Simulation summary

At the CHGNet 0.3.0 (machine-learned potential) level, InGaPSb (Pmm2) (-1% biaxial strain in the (001) plane) (remark: doubtful: it relaxed to a cell whose proportions differ from the given one's by over 8%; without LO-TO splitting) shows a highest Γ-point phonon frequency of 217 1/cm.
At the PBE level, PtNiSi (F-43m) shows a volume per atom of 15 A^3/atom.
At the PET-OMAD-S (machine-learned potential) level, Bi3Sb (R3m) (+0.5% biaxial strain in the (0001) plane) shows a minimum optical phonon frequency ω_min at the Γ point (imaginary modes negative) of 48.65 1/cm.
According to HSEsol, BaSrZrTiO6 (Pmm2) (ε_biax = +1.5% in the (001) plane) has a computed band-gap energy of 3.8 eV.
At the PBE level, CaCdAsBr (P-6m2) (in the unit cell of CaCdAsCl) (remark: doubtful) shows a Hill shear modulus of 7.89 GPa, a Young's modulus (Voigt–Reuss–Hill average) of 22.41 GPa, an elastic stiffness coefficient c11 of 68.39 GPa, an elastic stiffness coefficient c12 of 65.98 GPa, an elastic stiffness coefficient c13 of 13.20 GPa and an elastic stiffness coefficient c33 of 98.38 GPa.
According to PW91, Ag3Zn (Pm-3m) (in the unit cell of Pt3Zn) has an electronic density of states near the Fermi level (within about 0.2 eV) of 0.256 states/eV per atom and an average Fermi velocity of 12.35 10⁵ m/s.
At the vdW-DF-C09 level, Pd3Ga7 (Im-3m) shows a computed band-gap energy of 0.0 eV.
According to PET-OMat-S (machine-learned potential), Ti3V3C2N4 (C2/m) (ε_biax = -2.4% in the (001) plane) has a total energy per atom referenced to zero strain of 19.91 meV per atom and a mean in-plane stress (negative in compression) of -14.65 GPa.
At the PBEsol level, SmRuSi (P4/nmm) (ε_biax = +2.4% in the (001) plane) shows a computed band-gap energy of 0.0 eV.
According to MACE-MPA-0 (machine-learned potential), SiZr2TiO8 (C2/m) has a volume per atom of 11 A^3/atom.
At the LDA level, BaPd2Bi2 (P4/mmm) (remark: doubtful: it includes the strain energy of another functional's geometry) shows a ΔEf of -0.5 eV atom⁻¹.
According to WC, IrCo3 (P-6m2) (+2% biaxial strain in the (0001) plane, other dimensions held) has an electronic density of states near the Fermi level (within about 0.2 eV) of 1.285 states/eV per atom, an average Fermi velocity of 2.572 10⁵ m/s, a near-EF spin polarization of -4.81 % and a maximum local spin moment of 1.735 μB.
At the PBE0@PBE level, rutile SnO2 (P42/mnm) (-1.5% uniaxial strain along [001]) shows a computed band-gap energy of 3.6 eV. In the lab, SnO2 (P42/mnm) shows a band gap of 3.6 eV (n-type).
At the PBEsol level, Zr2Co2In (P4/mbm) (-3% uniaxial strain along [100]) shows a c-axis length of 3.303 Å, a crystallographic density Dx of 8.464 g/cc, a mean NN distance of 2.602 Å, a minimum first-shell distance around Zr of 2.617 Å, a longest Zr bond length in the first coordination shell of 2.721 Å and a mean lateral strain ε_lat of 1.153 %. Experiment gives unstrained Zr2Co2In (P4/mbm) a = 7.205, c = 3.316 Å (powder, X-ray diffraction).
According to LDA, Au4In5Ga3 (P-43m) (remark: doubtful: it includes the strain energy of another functional's geometry) has a ΔEf of -0.2 eV atom⁻¹.
According to PBEsol, SrPbTi2O6 (P4/mmm) (remark: doubtful) has a me* of 0.61 m₀.
According to PBEsol, Mo7CrN8 (Pmm2) (ε_biax = +2.4% in the (001) plane) (remark: doubtful) has a total energy per atom referenced to zero strain of 26.15 meV per atom.
At the PET-OMat-S (machine-learned potential) level, Li2HgBi (F-43m) (remark: without LO-TO splitting) shows a highest Γ-point phonon frequency of 217 1/cm.
According to GFN1-xTB (tight binding), GeSi3C3Sn (P3m1) has a bulk elastic modulus of 138 GPa.
According to r2SCAN, SrPrMn2O6 (Pmn21) (remark: 4f levels left out) has a computed band gap on the k-point mesh, which may exceed the true gap (0 if below 0.1 eV) of 0.00 eV.
At the PET-MAD-S 1.6+D3(BJ) (machine-learned potential) level, Zn2STe (P3m1) shows a minimum optical phonon frequency ω_min at the Γ point (imaginary modes negative) of 56.44 1/cm.
According to HSEsol, NaGaSe2 (I-42d) has a computed band-gap energy of 2.7 eV.
At the revPBE level, Fe2CoNi (Fm-3m) (at 6 GPa) shows a net magnetization of 2.0 μB per atom.
According to PET-OMAD-S (machine-learned potential), cubic silicon nitride has an energy relative to the P31c phase of 76.43 meV per atom.